Computed values

[DFT-r2SCAN] pyrite-type palladium diarsenide: mean atomic volume = 18.3 Å³/atom [experimental value: volume 17.87 Å³/atom (diffraction)]
[DFT-PBE] tetragonal LaCuTi2O6 in P4/mmm: mean atomic volume = 11.8 Å³/atom
[MACE-MPA-0 (machine-learned potential)] tetragonal Fe2Ni in I4/mmm, initial space group Fmmm, No. 69: mean atomic volume = 11.6 Å³/atom
[MACE-MPA-0 (machine-learned potential)] cubic cobalt monosilicide (CoSi) in Fm-3m: mean atomic volume = 12.8 Å³/atom
[MACE-MPA-0 (machine-learned potential)] monoclinic manganese(II) pyrophosphate (Mn2P2O7) in P2_1/c, (001) in-plane biaxial strain of -0.8% (remark: not the ground state): mean atomic volume = 11.9 Å³/atom [experimental value: unstrained Mn2P2O7 (C2/m): volume 11.45 Å³/atom (diffraction)]
[DFT-PBE] Cr3Si-type Nb3Rh: mean atomic volume = 17.2 Å³/atom [experimental value: volume 16.73 Å³/atom (diffraction)]
[PBE+U] orthorhombic KCuCoF5 in Imma: mean atomic volume = 14.9 Å³/atom
[PET-OMAD-S+D3(BJ) (machine-learned potential)] BiSb3S6 in R3m: mean atomic volume = 22.7 Å³/atom